{"formula": "Mo2S2SeTe", "sg": "P3m1, #156", "case": "+2.4% (0001) biaxial strain, out-of-plane dimension fixed", "xc": "PBE+D3(BJ)", "ΔE vs. the undeformed cell [meV/atom]": 15.05, "half-trace of the in-plane stress tensor (compression negative) [GPa]": 5.008}
{"formula": "Cu3In2AlO6", "sg": "P-3m1, #164", "case": "(10-10)-plane biaxial strain: +1%", "xc": "DFT-PBEsol", "cell length c [angstrom]": 17.51, "density ρ [g/cc]": 5.999, "nearest-neighbor distance averaged over all atoms [angstrom]": 1.910, "smallest first-neighbour distance of oxygen [angstrom]": 1.846, "longest O bond length in the first coordination shell [angstrom]": 2.039, "out-of-plane strain ε⊥ for the (10-10) orientation [%]": -1.044}
{"formula": "Ta2Nb2TiWN6", "sg": "P-6, #174", "xc": "PET-OMat-S (machine-learned potential)", "elastic constant C44 [GPa]": 165.6, "Poisson's ratio νH in the Hill approximation": 0.266, "vL (polycrystal) [km/s]": 6.811, "transverse elastic wave velocity in the polycrystal [km/s]": 3.847, "Debye temperature derived from elastic moduli [K]": 567.2}
{"formula": "Ga5Al5C6As2", "sg": "P3m1, #156", "case": "(0001)-plane biaxial strain: -0.5%", "xc": "DFT-PBEsol", "density of states within about 0.4 eV of the Fermi energy [states/eV per atom]": 0.119, "ΔE vs. the undeformed cell [meV/atom]": 0.795, "half-trace of the in-plane stress tensor (compression negative) [GPa]": -1.488}
{"formula": "HgTe", "sg": "F-43m, #216", "experiment": "longitudinal speed of sound = 2.76 km/s (298 K), Debye temperature = 147.5 K", "xc": "DFT-PBEsol", "vL (polycrystal) [km/s]": 2.771, "transverse elastic wave velocity in the polycrystal [km/s]": 1.329, "Debye temperature derived from elastic moduli [K]": 136.6}
{"formula": "rocksalt ZrN", "experiment": "volume = 11.99 Å³/atom (diffraction)", "xc": "rev-vdW-DF2", "mean atomic volume [Å^3/atom]": 12.1}
{"formula": "TlAlZr2O6", "sg": "Amm2, #38", "xc": "DFT-PBEsol", "remark": "doubtful", "reciprocal of the direction-averaged inverse hole effective mass [mₑ]": 1.143}
{"formula": "CsAuCuCl3", "sg": "Ama2, #40", "xc": "PET-MAD-S 1.6 (machine-learned potential)", "mean atomic volume [Å^3/atom]": 28.8}
{"formula": "AlBi2FeO6", "sg": "R3, #146", "case": "in the ScBi2FeO6 lattice", "xc": "DFT-PBEsol", "nearest-neighbor distance averaged over all atoms [angstrom]": 1.995, "average Al-site bond length (6 nearest neighbors) [angstrom]": 1.987}
{"formula": "Cd2SSe", "sg": "R-3m, #166", "xc": "RPBE", "remark": "doubtful", "density of states within about 0.2 eV of the Fermi energy [states/eV per atom]": 0.083}
{"formula": "KYS2", "sg": "R-3m", "case": "at 2 GPa", "xc": "DFT-PBE", "remark": "without LO-TO splitting", "top zone-centre optical mode [cm^-1]": 276}
{"formula": "WS2", "sg": "P63/mmc, #194", "case": "P = 3 GPa", "xc": "PBE+D3(BJ)", "static εr": 12.3}
{"formula": "In", "sg": "P6/mmm, #191", "experiment": "In (distorted fcc, I4/mmm): density = 7.3 g/cm³", "xc": "DFT-PBEsol", "density ρ [g/cc]": 7.446, "nearest-neighbor distance averaged over all atoms [angstrom]": 3.092, "a-axis length [angstrom]": 5.341, "cell length c [angstrom]": 3.109, "mean first-shell distance at the In site [angstrom]": 3.334}
{"formula": "WMoO6", "sg": "P4/mmm, #123", "xc": "DFT-r2SCAN", "E_form [eV/atom]": -2.11}
{"formula": "HfZr3S8", "sg": "I-42m, #121", "case": "P = 0.5 GPa", "xc": "DFT-r2SCAN", "reciprocal of the direction-averaged inverse hole effective mass [mₑ]": 0.519}
{"formula": "SnPS3", "sg": "P21/c, #14", "xc": "DFT-PBE", "smallest first-neighbour distance of sulfur [angstrom]": 2.030, "longest S bond length in the first coordination shell [angstrom]": 2.054}
{"formula": "RuNbO4", "sg": "Cmmm, #65", "xc": "DFT (LDA)", "density of states within about 0.2 eV of the Fermi energy [states/eV per atom]": 0.693, "maximum local spin moment [Bohr magnetons]": 0.000}
{"formula": "ZnSiO3", "sg": "Ibam, #72", "case": "[001] axis strained by +2.4%, remaining dimensions unchanged", "xc": "PET-OMat-S (machine-learned potential)", "ΔE vs. the undeformed cell [meV/atom]": 7.325, "tension-positive uniaxial stress [GPa]": 6.719}
{"formula": "Eu2Rh4Pt3In16", "sg": "Cmmm, #65", "xc": "PBE+U", "a-axis length [angstrom]": 12.35, "unit-cell parameter b [angstrom]": 20.37, "cell length c [angstrom]": 4.501}
{"formula": "ZnNSe3", "sg": "C2/m, #12", "xc": "DFT (LDA)", "E_form [eV/atom]": 0.19}
{"formula": "Bi4O4SeTe", "sg": "C2/m, #12", "xc": "DFT-PBE", "mean atomic volume [Å^3/atom]": 20.0}
{"formula": "CsCuCl3", "sg": "P63/mmc, #194", "case": "P = 1 GPa", "experiment": "CsCuCl3 (P6122) at ambient pressure: volume = 26.94 Å³/atom (diffraction)", "xc": "SevenNet-l3i5 (machine-learned potential)", "mean atomic volume [Å^3/atom]": 26.4}
{"formula": "Ge2SiC", "sg": "Pmm2", "xc": "GFN1-xTB (tight binding)", "density of states within about 0.4 eV of the Fermi energy [states/eV per atom]": 0.232}
{"formula": "Mn2OS", "sg": "R-3m, #166", "case": "magnetic ordering: ferromagnetic", "xc": "DFT-PBEsol", "remark": "doubtful", "E_form [eV/atom]": -0.76}